DFT results

tetragonal Al8LaNi4 (I4/mmm); GGA-PBE; average volume per atom 14.9 Å³ per atom
rhombohedral Br3Cl3Cs3Lu (R3m), pressure: 1.5 GPa; PET-OMAD-S (machine-learned potential); average volume per atom 37.3 Å³ per atom
orthorhombic LiMo3O4 (Cmmm), pressure: 20 GPa; GGA-PBE; average volume per atom 9.1 Å³ per atom
orthorhombic Si2TaZr (Pmm2), pressure: 2.5 GPa; PET-MAD-S 1.6 (machine-learned potential); average volume per atom 16.6 Å³ per atom
Ti3CuAl2 (P2/m), +1% biaxial strain in the (001) plane; MACE-MPA-0 (machine-learned potential); average volume per atom 15.8 Å³ per atom
Cd2InSbO2 (I4/mmm), at 5 GPa; WC; average volume per atom 17.6 Å³ per atom
tetragonal Ca2LaNaO12Ti4 (P-42m), (100) biaxial strain, ε = -0.8%; MACE-MPA-0 (machine-learned potential); average volume per atom 11.5 Å³ per atom
Ba2HgFeS4 (P4/mmm), +0.5% biaxial strain in the (110) plane; GGA-PBEsol; average volume per atom 27.5 Å³ per atom
trigonal CdSb2Sn (P3m1), under uniaxial strain of +2% in the [0001] direction; GGA-PBEsol; average volume per atom 34.5 Å³ per atom
TiSnS4 (Imma), +0.5% uniaxial strain along [001]; PET-MAD-S 1.6 (machine-learned potential); average volume per atom 21.9 Å³ per atom
CrTaN2 (Cm); GGA-PBEsol (remark: not the ground state); average volume per atom 10.9 Å³ per atom
rhombohedral Pb2SeTe (R3m); r2SCAN+rVV10; average volume per atom 40.2 Å³ per atom
rhombohedral Ge3Si (R3m); LDA; average volume per atom 21.6 Å³ per atom
Li4FeAl3O8 (R-3m); PBE+U; average volume per atom 8.6 Å³ per atom
cubic AlCa2Li (Fm-3m); GGA-PBEsol; average volume per atom 26.7 Å³ per atom
monoclinic Ge4Si4Ti3Zr (C2), under uniaxial strain of -0.5% in the [001] direction; GGA-PBE; average volume per atom 15.9 Å³ per atom
monoclinic O12TeW3 (Cm), pressure: 5 GPa; PET-OMat-S (machine-learned potential) (remark: doubtful); average volume per atom 13.9 Å³ per atom
calcite CaCO3 (R-3c); PBEsol+D3; average volume per atom 12.0 Å³ per atom; vs measured: volume = 12.27 Å³/atom (diffraction)
2H-WSe2 (P63/mmc), +2.4% biaxial strain in the (0001) plane; GFN1-xTB (tight binding); average volume per atom 19.6 Å³ per atom; vs measured: unstrained WSe2 (P63/mmc): volume = 20.15 Å³/atom (diffraction)
cubic perovskite calcium titanium oxide, pressure: 8 GPa; rigid-ion Morse (force field); average volume per atom 10.9 Å³ per atom; vs measured: CaTiO3 (Pnma) at ambient pressure: volume = 11.17 Å³/atom (diffraction)
cubic AuLi2Sn (F-43m); GGA-PBEsol; average volume per atom 16.7 Å³ per atom; vs measured: volume = 16.68 Å³/atom (diffraction)
hexagonal Ag2S6TeV3 (P-62m); vdW-DF-cx; average volume per atom 17.4 Å³ per atom; vs measured: volume = 17.74 Å³/atom (293 K, diffraction)
GaBPSb (R3m); GGA-PBE; average volume per atom 19.7 Å³ per atom
CaMgAsI (Pmm2), +3% biaxial strain in the (001) plane; PET-OMat-S+D3(BJ) (machine-learned potential); average volume per atom 36.0 Å³ per atom
PbAl2HfO6 (P4/mmm); LAK; average volume per atom 10.3 Å³ per atom
A-type Lu2O3 (P-3m1), -0.75% biaxial strain in the (0001) plane; PBE+D3; average volume per atom 12.8 Å³ per atom; vs measured: unstrained Lu2O3 (I213): volume = 13.94 Å³/atom (diffraction)
trigonal GePbSn2 (P3m1), under uniaxial strain of -2% in the [0001] direction; rev-vdW-DF2; average volume per atom 34.8 Å³ per atom
tetragonal barium indium niobate (P4/mmm), (001) biaxial strain, ε = +1%; revPBE; average volume per atom 15.6 Å³ per atom
fluorite-type Ga2Pt; GGA-PBEsol; average volume per atom 17.3 Å³ per atom; vs measured: volume = 17.21 Å³/atom (diffraction)
tetragonal Ag2Pt (I4/mmm); SevenNet-l3i5 (machine-learned potential); average volume per atom 17.2 Å³ per atom
tetragonal Al4CoRh2Ru (P4mm), (001) biaxial strain, ε = -1.5%; GGA-PBEsol; average volume per atom 12.5 Å³ per atom
LaScO3 (C2/m), at 3 GPa; GGA-PBE; average volume per atom 14.0 Å³ per atom; vs measured: LaScO3 (Pnma) at ambient pressure: volume = 13.31 Å³/atom (diffraction)